First-principles data

## Cu2HfS3 (space group No. 11)
HSE06 hybrid DFT results
calculated bandgap: 1.29 eV

## ordered TaGe0.25Sn0.75 (space group No. 8)
HSE06 hybrid DFT results
calculated bandgap: 0.00 eV

## K6OTe2 (space group No. 225)
WC results
calculated bandgap: 1.42 eV

## VMoSSe3 (space group No. 156), in the unit cell of TaMoSSe3
HSE06+D3(BJ) results
remark: doubtful
calculated bandgap: 0.33 eV

## BaZnGe (space group No. 194), in the unit cell of CaZnGe
HSE06 hybrid DFT results
calculated bandgap: 0.00 eV

## BSH (space group No. 11), in the unit cell of BSF
r2SCAN+rVV10 results
calculated bandgap: 3.65 eV

## wurtzite CdS, uniaxial ε_[0001] = +3%, ε⊥ = 0
PBEsol+D3(BJ) results
calculated bandgap: 0.91 eV
experiment: unstrained CdS (wurtzite, P63mc): band gap = 2.45 eV

## ordered Cd0.5Zn0.5Se0.5Te0.5 (space group No. 156), ε_biax = -4.5% in the (0001) plane
HSE06 hybrid DFT results
calculated bandgap: 0.81 eV

## Al6P5As (space group P3m1), at 1.5 GPa
HSE06 hybrid DFT results
calculated bandgap: 1.95 eV

## Sc2SnO2 (space group No. 139)
HSE06 hybrid DFT results
calculated bandgap: 0.00 eV

## Mg6SSe2Te3 (space group Pm), -2.4% biaxial strain in the (100) plane
GGA-PBEsol results
calculated bandgap: 1.74 eV

## W2MoCr (space group No. 225)
HSE06 hybrid DFT results
calculated bandgap: 0.00 eV

## Mg2LaZn3 (space group No. 191)
M06-SX results
calculated bandgap: 0.00 eV

## KGaC2O6 (space group No. 148), in the unit cell of KAlC2O6
vdW-DF2 results
calculated bandgap: 3.54 eV

## CdCN2 (space group No. 166), -0.75% strain applied along the [11-20] axis
r2SCAN+rVV10 results
calculated bandgap: 2.76 eV

## ZrSnO4 (space group No. 119), ε_biax = +2.4% in the (001) plane
DFT-LDA results
calculated bandgap: 2.95 eV

## GaPO4 (space group No. 82)
DSH results
calculated bandgap: 9.86 eV
experiment: GaPO4 (P3121): band gap = 7.1 eV

## AgAlSeS (space group No. 24)
r2SCANh+SOC results
calculated bandgap: 2.72 eV

## Ga2GeTe (space group No. 122)
GGA-PBEsol results
calculated bandgap: 0.24 eV

## LaYO2F2 (space group No. 99)
r2SCAN+D3(BJ) results
calculated bandgap: 4.75 eV

## BiSO (space group No. 139)
GGA-PBEsol results
calculated bandgap: 0.26 eV

## InS (space group No. 187)
r2SCANh results
calculated bandgap: 1.78 eV
experiment: InS (β, orthorhombic, Pnnm): band gap = 2.07 eV (indirect)

## V7Re (space group No. 139)
AM05 results
calculated bandgap: 0.00 eV

## Ti2VAg (space group No. 131)
HSE06 hybrid DFT results
calculated bandgap: 0.00 eV